First-principles data

r2SCAN+rVV10 predicts that B2 YZn has an E_f of -0.38 eV per atom. Experiment gives it a formation enthalpy of -89.79 kJ/mol, or -0.4653 eV/atom (powder, 298 K, zinc vapour pressure by dew point).
r2SCAN gives monoclinic Ba₂GdO₆Pa (P2₁/c, no. 14) a calculated minimum vertical gap between the valence and conduction bands of 3.71 eV.
r2SCAN predicts that orthorhombic Co₂LuTl (Pmma, no. 51) has a calculated bandgap energy of 0.00 eV.
HSE (33% exact exchange) with charged-cell correction predicts that GaAs, doped with 10^17.9 cm⁻³ Ge, grown at 1000 °C with anion share 0 has an acceptor energy level of 0.0522 eV.
r2SCAN gives orthorhombic zinc tetrafluoroberyllate (Cmcm, no. 63) a magnetic moment per atom of 0.00 μB per atom.
r2SCAN gives a (101) slab of tetragonal AsO₂₅Ta₉ (I4̄, no. 82) (same orientation, cut at a different position) a surface energy of 1.13 J/m².
r2SCAN+rVV10 gives TlSbO3 (P-31m) a calculated bandgap energy of 2.87 eV.
r2SCAN predicts that monoclinic Gd2O3 (C2/m) has a crystallographic density Dx of 8.32 g/cc, a ΔE vs. competing phases of 21 meV atom⁻¹ and a cohesive energy per atom of 7.01 eV per atom. In experiments on it, the density is 8220 kg/m³ (monoclinic).
HSE06 defect energies in mass-action equilibrium predicts that Cu₂O:Na ([Na] = 10^18 cm⁻³, growth temperature 830 °C, anion share 1) has a log10 of the compensating charge concentration in cm⁻³ of 13.65.
VASP (LDA) gives {Ca8Y4}[Hf8](Al12)O48:Ce a lattice parameter a of the host crystal of 12.299 Å, an Eem of 2.804 eV and a vibrational broadening at 300 K of 221 meV.
PBEsol predicts that tetragonal Ir₂Si₂Sm (I4/mmm, no. 139) (remark: 4f levels left out) has a calculated bandgap energy of 0.00 eV.
r2SCAN gives Rh2SnSi (Pmmn) an E_f of -0.70 eV per atom.
r2SCAN+rVV10 gives YIrI (C2/m) an E_f of -0.66 eV per atom.
r2SCAN predicts that hexagonal Br₂FK (P6̄m2, no. 187) has a crystallographic density Dx of 2.87 g/cc and a ΔE vs. competing phases of 26 meV atom⁻¹.
r2SCAN predicts that LaAl4 (Imma) has an atomic volume of 20.9 Å³ per atom.
HSE06 defect energies in mass action gives 10^19.9 cm⁻³ Al-doped 4H-SiC from growth at 2000 °C and anion share 1 a log10 of the hole concentration in cm⁻³ of 18.78, a log10 of the compensating charge concentration in cm⁻³ of 16.55 and a supersaturation (μ − μ_sat) of -0.148 eV.